Simulation summary

1. CuMgSe4Zn2 (space group I-42m): r2SCAN+D3(BJ) (remark: doubtful: it includes the strain energy of another functional's geometry) formation enthalpy -0.74 eV atom⁻¹
2. Bi2Ge3O9 (space group P63/m): DFT-LDA (remark: doubtful: it includes the strain energy of another functional's geometry) formation enthalpy -1.84 eV atom⁻¹
3. Sr3CoC3P2N (space group Pm): DFT (PBEsol) formation enthalpy -0.34 eV atom⁻¹
4. Hf4NiSn (space group P4/mcc): r2SCAN-L (remark: doubtful: it includes the strain energy of another functional's geometry) formation enthalpy -0.27 eV atom⁻¹
5. Al4GaIn3Sb8 (space group Pm): DFT (PBEsol) formation enthalpy -0.08 eV atom⁻¹
6. CoCuSn3 (space group P63mc): MACE-MPA-0 (machine-learned potential) formation enthalpy -0.03 eV atom⁻¹
7. hexagonal WO3 (space group P6/mmm): HSE06 hybrid DFT formation enthalpy -2.07 eV atom⁻¹ [experimental value: WO3 (P21/c): formation enthalpy = -842.9 kJ/mol]
8. BiSTe (space group C2/m): r2SCAN meta-GGA (remark: doubtful: it includes the strain energy of another functional's geometry) formation enthalpy -0.26 eV atom⁻¹
9. Cr2Pd3Pt3 (space group Fmmm): HSE06 hybrid DFT (remark: doubtful: it includes the strain energy of another functional's geometry) formation enthalpy -0.29 eV atom⁻¹
10. Bi5S2SbTe7 (space group Cm): r2SCAN+D3(BJ) formation enthalpy -0.26 eV atom⁻¹
11. Ba6RuOsN6O (space group R3): SevenNet-0 (machine-learned potential) formation enthalpy -0.81 eV atom⁻¹
12. AlAs5Ga3In3P2 (space group Cm): r2SCAN+D3(BJ)-ATM formation enthalpy -0.43 eV atom⁻¹
13. Co2GeSi3 (space group Pn-3m): SOGGA11 formation enthalpy -0.33 eV atom⁻¹
14. Au2Sc3Zn4 (space group C2/m): r2SCAN-L (remark: doubtful: it includes the strain energy of another functional's geometry) formation enthalpy -0.51 eV atom⁻¹
15. IrMgZn2 (space group I4/mmm): MACE-MPA-0 (machine-learned potential) formation enthalpy -0.31 eV atom⁻¹
16. BaAg2Al (space group R-3m): MACE-MPA-0 (machine-learned potential) formation enthalpy -0.25 eV atom⁻¹
17. Al5Co2RhRu2 (space group Pm): optB88-vdW (remark: doubtful: it includes the strain energy of another functional's geometry) formation enthalpy -0.72 eV atom⁻¹
18. La6Ag5Al (space group Cmmm): DFT (PBEsol) formation enthalpy -0.24 eV atom⁻¹
19. TaZn4Zr5 (space group P4/mmm): HSE06 hybrid DFT (remark: doubtful: it includes the strain energy of another functional's geometry) formation enthalpy -0.20 eV atom⁻¹
20. O8Pb2Zr3 (space group C2/m): r2SCAN meta-GGA formation enthalpy -2.89 eV atom⁻¹
21. NaAuI3 (space group C2/m): PET-MAD-S 1.6+D3(BJ) (machine-learned potential) formation enthalpy -0.82 eV atom⁻¹
22. Ag2SnTe3 (space group Cc): r2SCAN+D3(BJ) (remark: doubtful: it includes the strain energy of another functional's geometry) formation enthalpy -0.13 eV atom⁻¹
23. C6Ga5In3 (space group Pm): PET-MAD-S 1.6 (machine-learned potential) formation enthalpy 0.67 eV atom⁻¹
24. CaClCs2I3 (space group Immm): r2SCAN+D3(BJ) (remark: doubtful: it includes the strain energy of another functional's geometry) formation enthalpy -2.20 eV atom⁻¹